Computed values

PBEsol predicts that HfPbO4 (space group Pmmm) has a calculated E_g of 0.31 eV.
MS-B86bl predicts that PrRuSi (space group P4/nmm) (same cell size and shape as PrCoSi) (remark: 4f moments left out) has a mean density of states in a window of roughly ±0.2 eV centred on E_F of 0.755 states/eV per atom and a largest atomic spin magnetic moment of 0.000 μ_B. In the lab, unstrained PrRuSi (P4/nmm) shows an ordered moment of 2.67 μB (for Pr, neutron diffraction).
HSE06 gives Sr3CaRu4P4 (space group I4mm) a formation energy per atom of -0.98 eV/atom.
PBEsol predicts that KYIn2I5Cl (space group P1) (remark: doubtful: two programs disagree under PBEsol) has a CBM effective mass of 1.63 m_e.
r²SCAN gives CsCdBiCl6 (space group P312) (remark: without LO-TO splitting) a highest-frequency Γ mode without LO–TO splitting of 249 cm⁻¹.
HSE06 gives InZrTe (space group P4/nmm) (remark: doubtful: it includes the strain energy of another functional's geometry) a formation energy per atom of -0.40 eV/atom.
optB88-vdW predicts that Hf4PtPd (space group P4/mmm) has a mean density of states in a window of roughly ±0.2 eV centred on E_F of 0.575 states/eV per atom.
r²SCAN predicts that MgCd2S3 (space group P-3m1) ((0001) plane strained biaxially by +4.5%) has a total (electronic + ionic) dielectric constant of 35.4.